Simulation summary

Task: estimate the PBE+D3 result for the (11-20) face of Zn$_{3}$HgMgS$_{5}$ in R3m (5.8 Å thin film).
Answer: conduction band minimum below the vacuum level 3.44 eV

Q: What does DFT (PBE) give for the (11-20) face of InZnScO$_{4}$ in R3m (3.4 Å thin film)?
A: The IP is 5.70 eV.

Measurements on C (phase not stated) find a density of 3.5 g/cm³ (293 K, higher of two allotrope values).
Q: What does rev-vdW-DF2 give for C in R-3m?
A: The lattice parameter a is 2.466 angstrom, the unit-cell edge length c is 20.35 angstrom, the density ρ is 2.234 g cm⁻³, the average nearest-neighbour interatomic distance is 1.423 angstrom and the mean spacing of neighbouring layers is 3.391 angstrom.

Q: What does revPBE+D3(BJ) give for the (110) face of chalcopyrite zinc tin antimonide (8.9 Å thin film)?
A: The IP is 4.42 eV.

Task: estimate the DFT (PBE) result for the (110) face of TiGeSi in F222 (4.3 Å thin film).
Answer: average nearest-neighbour interatomic distance 2.517 angstrom, extent of the slab's atomic coordinates along the surface normal 3.291 angstrom and shortest interatomic distance d$_{min}$ 2.503 angstrom

Task: estimate the LAK result for a neutral Se-on-Ag antisite in Na4Ag4SeSTe2 in I4mm (24-atom cell, from the pure elements) (remark: doubtful: it includes the strain energy of another functional's geometry).
Answer: defect formation enthalpy ΔH$_{f}$ 1.25 eV

Task: estimate the PBEsol+D3 result for a neutral O vacancy (site 4 of 4) in Na2GaAlO4 in Pc (32-atom cell).
Answer: calculated largest E$_{g}$ near the Fermi energy 3.002 eV and calculated energy separation between the highest filled and lowest empty states 3.002 eV

Task: estimate the HSE06 hybrid DFT result for Na$_{2}$BrF in P4/mmm.
Answer: calculated energy gap 5.92 eV

Experimentally, BaS (cubic, Fm-3m) has an electron affinity of 0.84 eV (800 K).
Q: What does HSE06 hybrid DFT give for the (110) face of B1 barium sulfide (20.2 Å thin film)?
A: The conduction band minimum below the vacuum level is 1.87 eV.

Task: estimate the DFT-LDA result for the (001) face of sodium thioarsenate in I-43m (17.5 Å thin film) (remark: doubtful: it includes the strain energy of another functional's geometry).
Answer: γ$_{surf}$ 0.39 J/m²

Q: What does DFT (PBEsol) give for the (010) face of NbTa$_{2}$C$_{3}$ in Immm (4.4 Å thin film)?
A: The average nearest-neighbour interatomic distance is 2.133 angstrom, the extent of the slab's atomic coordinates along the surface normal is 2.270 angstrom and the shortest interatomic distance d$_{min}$ is 2.121 angstrom.

Q: What does DFT-LDA give for a neutral C vacancy in Li$_{2}$Ba$_{2}$CS in P-6m2 (24-atom cell, μ$_{i}$ = μ$_{i}$(pure element)) (remark: doubtful: it includes the strain energy of another functional's geometry)?
A: The defect formation enthalpy ΔH$_{f}$ is -0.65 eV.

Task: estimate the RPBE result for a sheet of PtTeSe (remark: doubtful).
Answer: conduction band minimum below the vacuum level 3.60 eV

Q: What does HSE06 hybrid DFT give for an ultrathin sheet of rhombohedral tungsten disulfide (1L nanosheet)?
A: The conduction band minimum below the vacuum level is 3.64 eV.

Task: estimate the WC result for a neutral Te vacancy (site 4 of 6) in a sheet of InBi$_{2}$SbTe$_{6}$ (20-atom supercell).
Answer: workfunction 4.35 eV

Q: What does MACE-MPA-0 (machine-learned potential) give for a B substitutional in diamond-cubic germanium (site fraction 1/32)?
A: The substitutional energy is 1.06 eV.

Q: What does r2SCAN meta-GGA give for the (100) surface of Mo3B2 in P4/mbm (6.0 Å film)?
A: The workfunction is 4.56 eV.

Q: What does r2SCAN+D3(BJ) give for LiNa$_{3}$C$_{2}$O$_{6}$ in Cm (remark: doubtful: it includes the strain energy of another functional's geometry)?
A: The formation energy per atom is -1.89 eV atom⁻¹.

Task: estimate the r2SCAN+D3(BJ) result for a (11-20)-cut slab of BiMg (thickness of about 9 Å, with substitution of the outermost Mg by Pb).
Answer: density of states within about 0.2 eV of the Fermi energy 0.414 states/eV per atom

Q: What does r2SCAN meta-GGA give for a neutral Pt vacancy (next to 1 Ir, 2 Ni, 1 Pt and 6 Si) in IrPt2Ni5Si8 in Pm (32-atom cell)?
A: The density of states within about 0.4 eV of the Fermi energy is 0.262 states/eV per atom.

Q: What does DFT (PBEsol) give for spinel Si$_{2}$GeN$_{4}$?
A: The density ρ is 4.939 g cm⁻³, the average nearest-neighbour interatomic distance is 1.880 angstrom, the lattice parameter a is 7.922 angstrom, the average distance from Si to its 4 nearest neighbors is 1.892 angstrom and the average distance from Ge to its 4 nearest neighbors is 1.875 angstrom.

Experimentally, GaCaN (P4/nmm) has a = 3.57, c = 7.558 Å (diffraction).
Q: What does DFT (PBE) give for GaCaN in P4/nmm?
A: The lattice parameter a is 3.591 angstrom and the unit-cell edge length c is 7.549 angstrom.

Task: estimate the DFT (PBE) result for the (110) face of ZnCuNiTi in P4mm (6.5 Å thin film).
Answer: workfunction 4.26 eV

Task: estimate the r2SCAN+SOC result for Th$_{4}$AsP$_{3}$Te$_{4}$ in I-42m.
Answer: cell volume per atom 26.9 Å^3/atom

Q: What does PW91 give for a neutral Sn-on-Cu antisite in CuInSn2P4 in I-4 (32-atom cell, from the pure elements) (remark: doubtful: it includes the strain energy of another functional's geometry)?
A: The defect formation enthalpy ΔH$_{f}$ is 3.17 eV.

Task: estimate the r2SCAN meta-GGA result for a neutral Ca vacancy in CaCu5 in P6/mmm (36-atom cell).
Answer: density of states within about 0.4 eV of the Fermi energy 0.349 states/eV per atom

Task: estimate the HSE06@PBE result for a sheet of WMo2S6.
Answer: calculated largest E$_{g}$ near the Fermi energy 2.342 eV and calculated energy separation between the highest filled and lowest empty states 2.342 eV

Experiment gives In2Se3 (P61) a = 7.11, c = 19.3 Å (hexagonal).
Q: What does DFT (PBEsol) give for γ-indium(III) selenide?
A: The lattice parameter a is 7.149 angstrom and the unit-cell edge length c is 19.43 angstrom.

Q: What does DFT (PBEsol) give for a W dopant on a Nb site in NbMnO$_{4}$ in Cmmm (site fraction 1/6)?
A: The lattice parameter a is 6.458 angstrom, the unit-cell edge length b is 6.866 angstrom, the unit-cell edge length c is 2.963 angstrom, the average distance from the dopant site to its 6 nearest neighbors is 1.937 angstrom and the change in average atomic volume is -0.288 %.

Task: estimate the PET-MAD-S 1.6 (machine-learned potential) result for the (11-20) face of AlGaNP in R3m (3.5 Å thin film).
Answer: γ$_{surf}$ 0.59 J/m²

Q: What does PET-OMAD-S (machine-learned potential) give for Pb3SSeTe in P3m1?
A: The cell volume per atom is 29.1 Å^3/atom.

Q: What does DFT (PBE) give for N substituting for C (site 1 of 6) in MoSi2C3 in P3m1 (1 in 24)?
A: The density of states within about 0.4 eV of the Fermi energy is 0.366 states/eV per atom.